HSE run on CsNaSn2 (P21/c) finished: theoretical lowest direct bandgap = 1.34 eV
r²SCAN run on CoFeNaO3 (Cc) finished: theoretical lowest direct bandgap = 1.04 eV
HSE run on Föppl-structure lithium peroxide finished: theoretical lowest direct bandgap = 4.45 eV; vs measured: optical gap = 3.0 eV (powder, 295 K, UV/Vis diffuse reflectance)
HSE run on titanium orthosilicate (TiSiO4) (Imm2) finished: theoretical lowest direct bandgap = 5.84 eV, theoretical density = 1.71 g cm⁻³, decomposition energy ΔE_d (compound minus competing phases) = 44 meV/atom
r2SCANh run on BeCaFN (I212121) finished: theoretical lowest direct bandgap = 4.31 eV, theoretical density = 2.93 g cm⁻³, decomposition energy ΔE_d (compound minus competing phases) = 419 meV/atom
HSEsol run on AgGaP4Si2 (I-4) finished: theoretical lowest direct bandgap = 1.79 eV, theoretical density = 3.88 g cm⁻³, decomposition energy ΔE_d (compound minus competing phases) = -6 meV/atom
HSE run on B2Na2O6Si (R-3m) finished: theoretical lowest direct bandgap = 4.97 eV
HSE run on AlInTe4Tl2 (I-42m) finished: theoretical lowest direct bandgap = 1.09 eV
HSE run on Bi2PdRb2 (Cmcm) finished: theoretical lowest direct bandgap = 1.06 eV
HSE run on Hg4I7Br (Pmm2) finished: theoretical lowest direct bandgap = 2.01 eV
HSE run on thallium(I) bromide (TlBr) (R-3) finished: theoretical lowest direct bandgap = 2.87 eV; vs measured: TlBr (CsCl structure, Pm-3m): smallest direct gap = 3.02 eV (4.2 K, X6+ to X6-)
r²SCAN run on AlB2FO5Pb (Cm) finished: theoretical lowest direct bandgap = 3.53 eV
HSE run on AuLiLu2O4 (R3m) finished: theoretical lowest direct bandgap = 3.69 eV, theoretical density = 9.05 g cm⁻³
HSE run on Br6Rb2ScTl (Fm-3m) finished: theoretical lowest direct bandgap = 3.85 eV
GGA-PBE run on F9RbZr2 (P321) finished: theoretical lowest direct bandgap = 6.59 eV
r2SCAN+U run on MnO (Amm2) finished: theoretical lowest direct bandgap = 0.64 eV
PBE0 run on sodium perchlorate (NaClO4) (P-43m) finished: theoretical lowest direct bandgap = 8.48 eV, theoretical density = 2.42 g cm⁻³; vs measured: NaClO4 (orthorhombic, Cmcm): density = 2.5 g/cm³ (single crystal)
r2SCAN+U run on O6Ra2ReTi (Cmm2) finished: theoretical lowest direct bandgap = 0.94 eV
HSE run on spinel Y2CdS4 (Fd-3m) finished: theoretical lowest direct bandgap = 2.11 eV
HSE run on F8HgSn (P-1) finished: theoretical lowest direct bandgap = 1.83 eV
HSE run on CdHg4O4 (C2/m) finished: theoretical lowest direct bandgap = 2.10 eV
HSE run on F3ISn2 (Cmcm) finished: theoretical lowest direct bandgap = 3.55 eV, theoretical density = 4.94 g cm⁻³, decomposition energy ΔE_d (compound minus competing phases) = 3 meV/atom
HSE run on BiSbTe3 (R3m) finished: theoretical lowest direct bandgap = 0.69 eV
HSE06+D3 run on BaPb2I3Cl3 (P-6) finished: theoretical lowest direct bandgap = 4.19 eV, theoretical density = 6.37 g cm⁻³, decomposition energy ΔE_d (compound minus competing phases) = 48 meV/atom